[r2SCAN+D3(BJ)] O4Ru (#15), +1.6% axial strain in the [001] direction: longest O bond length in the first coordination shell = 1.689 Å, ⟨ε_⊥⟩ = -0.369 %
[r2SCAN meta-GGA] AuCuSb (#25), biaxial ε_∥ = -0.5%, (001) plane: density of states within about 0.2 eV of the Fermi energy = 0.344 states/eV per atom
[HSE06 hybrid DFT] Hg3S2Se (Cm): calculated direct gap E_g,dir = 0.165 eV
[DFT (PBEsol)] La2TiScO6 (P4/mmm), on the lattice of La2TiFeO6: avg. NN distance r_NN = 2.069 Å, mean distance between the scandium site and the 6 closest atoms = 1.942 Å
[r2SCAN meta-GGA] L12 FePt3 (#221): density of states within about 0.2 eV of the Fermi energy = 0.740 states/eV per atom, mean magnitude of the group velocity on the Fermi surface = 4.264 10⁵ m/s, spin polarization around the Fermi energy = -23.71 %, highest spin moment of any atom = 3.512 μB [measured: ordered moment = 3.3 μB (for Fe, neutron diffraction)]
[DFT (PBE)] AsCdHgI (#160), biaxial ε_∥ = +0.75%, (11-20) plane: a-axis lattice constant = 4.610 Å, c-axis length = 23.41 Å, density = 5.996 g cm⁻³, avg. NN distance r_NN = 2.716 Å, shortest I–X distance (X in the first shell) = 3.098 Å, longest I bond length in the first coordination shell = 3.318 Å
[PBEsol+D3(BJ)] Al5C3N (P63mc) (remark: doubtful: it includes the strain energy of another functional's geometry): E_form = -0.37 eV atom⁻¹
[DFT-LDA] La3Pb (#221): Hill-averaged Poisson ratio = 0.287, aggregate compressional wave velocity V_P = 3.096 km s⁻¹, transverse elastic wave velocity in the polycrystal = 1.691 km s⁻¹, Θ_D (elastic) = 179.0 K
[DFT (PBE)] Al3N4Y (#65): a-axis lattice constant = 6.141 Å, cell parameter along the b axis = 8.571 Å, c-axis length = 3.081 Å, density = 4.626 g cm⁻³, avg. NN distance r_NN = 2.093 Å, shortest Al–X distance (X in the first shell) = 2.012 Å
[r2SCAN meta-GGA] cubic O3PbZr (#221): relative energy vs. the Pbam polymorph = 55.58 meV/atom
[PET-OMat-S (machine-learned potential)] Al2N7PSb6 (#8): G_VRH = 29.18 GPa, Hill Young's modulus E_H = 76.08 GPa
[DFT (PBE)] O6Pb2TiZr (#107): total-energy difference E − E(ordered Pmm2) = 3.760 meV/atom
[DFT (PBE)] GeS4Sb2 (#119) (remark: doubtful: it includes the strain energy of another functional's geometry): E_form = -0.15 eV atom⁻¹
[DFT (PBEsol)] VZr (#221), -1.2% axial strain in the [001] direction: density = 6.485 g cm⁻³, avg. NN distance r_NN = 2.870 Å, shortest V–X distance (X in the first shell) = 2.870 Å, longest V bond length in the first coordination shell = 2.870 Å, ⟨ε_⊥⟩ = 0.450 %
[DFT (PBE)] S4SnZr, ultrathin sheet, uniaxial strain ε_yy = +3%, y in-plane and ⊥ shortest lattice vector (remark: without LO-TO splitting): maximum zone-center phonon frequency (no LO-TO splitting) = 327 cm^-1
[WC] AgAuCu4Sn4 (#6): density of states within about 0.2 eV of the Fermi energy = 0.351 states/eV per atom